First-principles data

formula, space group, case, theory, remark, theoretical direct band gap [eV], measured
Cs6OCl4, "R-3c, no. 167", -, HSE06@PBE, -, 3.713, -
WSeTe, P63mc, -, GLLB-SC, -, 1.628, -
rocksalt LiCl, "Fm-3m, no. 225", under uniaxial strain of -1.6% in the [001] direction, HSE06@PBE, -, 7.911, "unstrained LiCl (rock salt, Fm-3m): band gap = 9.4 eV (mostly low-temperature values)"
SnZn5S6, P3m1, -, GGA-PBEsol, -, 0.742, -
zircon-type YAsO4, "I4_1/amd, no. 141", -, PBE0@PBE, -, 6.404, -
AlGa2As3, "Cm, no. 8", in the Ga2AlP3 lattice, WC, -, 1.499, -
AlGaO3, "Cm, no. 8", -, HSE06@PBE, -, 4.820, "AlGaO3 (alloy, R-3c): band gap = 6.45 eV (film, XPS energy-loss onset)"
ZnCdSe2, "P3m1, no. 156", "+1.5% uniaxial deformation along [0001], cell otherwise fixed", PBE+D3(BJ), -, 0.595, "unstrained ZnCdSe2 (alloy, F-43m): band gap = 2.1 eV (experimental value quoted from Adachi's 2009 compilation)"
BaCdPF, P4/nmm, -, r²SCAN, -, 1.450, -
15R-ZnS, "R3m, no. 160", -, GGA-PBEsol, -, 2.114, "ZnS (sphalerite, F-43m): band gap = 3.7 eV (0 K)"
NbTaLi2O6, "R3, no. 146", "+2.25% (10-10) biaxial strain, out-of-plane dimension fixed", GGA-PBEsol, -, 4.076, -
Zn2MgS2Se, "P3m1, no. 156", -, GGA-PBEsol, -, 1.729, -
Tl6SiGeF14, "Cmmm, no. 65", 6 GPa, LAK, -, 3.848, -
SiS2-type BeCl2, -, under biaxial strain of -1% in the (100) plane, HSE, -, 8.084, -
AlGa5N6, "P3m1, no. 156", -, GW (G0W0 from PBE), -, 3.417, -
ZnMgLi4SiGeO8, "Pm, no. 6", 1.5 GPa, GGA-PBEsol, -, 3.890, -
AlBN2, P3m1, -, PBE+D3(BJ), doubtful, 1.602, -
Al2Ga4InYN8, "Pm, no. 6", -, GGA-PBEsol, -, 1.458, -
MgZn5O6, R3, +2% biaxial strain in the (0001) plane, PBE0@PBE, -, 3.669, -
HgBr2, "P4_2/nmc, no. 137", -, HSE06@PBE, -, 2.392, HgBr2 (Cmc21): band gap = 3.3 eV
Li2TaVO6, R3, -, GGA-PBEsol, -, 2.473, -
HgCd3Te4, "P-43m, no. 215", 2 GPa, DFT-LDA, -, 0.342, "Cd0.75Hg0.25Te (alloy, F-43m): optical gap = 1.15 eV (film, electrodeposited as x = 0.72, annealed at 300 C with Hg loss, optical absorption)"
SrMgF4, P4/nmm, -, vdW-DF-cx, -, 5.964, -
tetragonal perovskite TiBaO3, -, under biaxial strain of -1% in the (100) plane, r²SCAN, -, 2.656, "unstrained TiBaO3 (tetragonal, P4mm): smallest direct gap = 3.13 eV (single crystal, 298 K, from k^2 extrapolation, optical absorption edge)"
beta-Si3N4, "P6_3/m, no. 176", under biaxial strain of +1.2% in the (0001) plane, r2SCAN+rVV10, -, 5.157, "unstrained Si3N4 (cubic spinel, Fd-3m): band gap = 4.8 eV (powder, soft X-ray absorption and emission spectroscopy)"
zincblende AlP, -, under biaxial strain of +1% in the (001) plane, GW (G0W0 from PBE), -, 4.047, "unstrained AlP (zincblende, F-43m): smallest direct gap = 3.63 eV (4 K, optical)"
TiHfO4, "P-4m2, no. 115", -, HSEsol, -, 3.954, -
In2TeSe, -, sheet, HSE, -, 1.925, -
TeCl2, "P4_2/mnm, no. 136", -, r2SCAN+D3(BJ), -, 1.111, -
In4TeSeS2, "P3m1, no. 156", -, DFT-LDA, doubtful: the gap is so narrow that the bands may be crossed or inverted, 0.020, -
Ga2InP3, "P3m1, no. 156", "-3.6% (11-20) biaxial strain, out-of-plane dimension fixed", GGA-PBE, -, 0.998, -
Sr2SnTiO6, Pmm2, -, HSE, -, 4.594, -